Calculated properties

Within DFT (PBEsol), EuPd₅ (P6/mmm, #191) (+0.5% isotropic strain within the (0001) plane) is found to have a V/N of 17.8 Å^3/atom.
Within N12, wurtzite ZnTe (P63mc) is found to have a calculated band gap of 1.33 eV. Experiment gives ZnTe (P63mc) a band gap of 2.3 eV (nanostructure, micro-photoluminescence of single nanowires at room temperature).
Within r2SCAN meta-GGA, HfTiMo₂Si₈ (P2, #3) is found to have a V/N of 14.2 Å^3/atom.
Within MACE-MPA-0 (machine-learned potential), V₂MoAl (P4₂/mmc, #131) is found to have an incompressibility of 158 GPa.
C₆H₇N₃OS (P2₁/c, #14) (3 GPa) was studied in r2SCAN+D3(BJ), where its calculated band gap equals 2.29 eV.
Within DFT (PBEsol), K₂Cu₂STe (Amm2, #38) is found to have a directional harmonic mean hole mass ⟨1/m_h*⟩⁻¹ of 0.487 mₑ.
Within DFT (PBEsol), Sc₂AuAg (Pmma, #51) is found to have a calculated band gap of 0.00 eV.
Within r2SCAN+D3(BJ), Mo₂Re₂S₇Se (P3m1, #156) (0.5 GPa) is found to have a length of lattice vector a of 3.206 angstrom, a lattice parameter c of 24.21 angstrom, a theoretical density of 6.687 g cm⁻³, a mean nearest-neighbour (NN) spacing of 2.401 angstrom, a smallest first-neighbour distance of rhenium of 2.374 angstrom and a maximum first-shell Re–neighbour separation r_max of 2.389 angstrom.
Ag₄Sn (R3̄m, #166) was studied in WC, where its calculated band gap equals 0.00 eV.
AgSb₂PSe₂ (I4̄m2, #119) was studied in r2SCAN+rVV10 (remark: doubtful: it includes the strain energy of another functional's geometry), where its E_f equals 0.09 eV atom⁻¹.
Nb₂MoS₂Se₄ (P3m1, #156) was studied in r2SCAN+rVV10, where its length of lattice vector a equals 3.363 angstrom, its lattice parameter c equals 19.70 angstrom, its theoretical density equals 5.697 g cm⁻³ and its mean nearest-neighbour (NN) spacing equals 2.537 angstrom.
Hf₃Ir₅ (Pbam, #55) was studied in r2SCAN meta-GGA, where its incompressibility equals 251 GPa.